C10H6B2F4N4 (C2/m), P = 4 GPa; r²SCAN+D3(BJ); cell length a: 10.52 Å; lattice parameter b: 8.982 Å; lattice parameter c: 5.018 Å; volumetric mass density: 2.028 g cm⁻³; nearest-neighbor distance averaged over all atoms: 1.216 Å; minimum first-shell distance around H: 1.060 Å [measured: C10H6B2F4N4 (C2/m): a = 10.974, b = 9.604, c = 5.526 Å (295 K, X-ray diffraction, on the paper's own axes)]
La4ZnAg5 (Amm2); PET-MAD-S 1.6 (machine-learned potential); bulk elastic modulus: 53 GPa